Simulation summary

Task: estimate the r²SCAN result for La2Rh3AuSb4 (P-4m2).
Answer: worst-axis ρ0λ 48.7 ×10⁻¹⁶ Ω m²

Task: estimate the r²SCAN result for ReNa3Rb2O6 (C2/m).
Answer: minimum rhenium–oxygen bond distance d_min 1.87 Å, minimum sodium–oxygen bond distance d_min 2.37 Å and minimum rubidium–oxygen bond distance d_min 2.67 Å

Task: estimate the r²SCAN result for Ag2MgCa6 (Immm).
Answer: stiffness matrix element C11 42.1 GPa, stiffness matrix element C12 19.7 GPa, stiffness matrix element C13 18.9 GPa, stiffness matrix element C22 36.9 GPa, stiffness matrix element C23 18.2 GPa and stiffness matrix element C33 40.6 GPa

Q: What does HSE give for Cu2GaSe3 (Cc)?
A: The theoretical energy band gap is 0.00 eV.

Q: What does r²SCAN give for SrPd4As2 (Cmmm)?
A: The mean Bader charge on strontium atoms is 1.45 e, the mean Bader charge on palladium atoms is -0.24 e and the mean Bader charge on arsenic atoms is -0.24 e.

Task: estimate the r²SCAN result for PtRuCoTa (Pmmm).
Answer: stiffness matrix element C11 328 GPa, stiffness matrix element C12 210 GPa, stiffness matrix element C13 175 GPa, stiffness matrix element C22 415 GPa, stiffness matrix element C23 202 GPa and stiffness matrix element C33 405 GPa

Task: estimate the r²SCAN result for AlTaB4 (P6/mmm).
Answer: N_5d(EF) of Ta in states/(eV·Ta atom) 0.37, N_3p(EF) of Al in states/(eV·Al atom) 0.021 and N_2p(EF) of B in states/(eV·B atom) 0.048

When Hg3Ca5 (I4/mcm) is measured, the volume is 30.81 Å³/atom (diffraction).
Task: estimate the r²SCAN result for Hg3Ca5 (I4/mcm).
Answer: average volume per atom 30.7 Å³/atom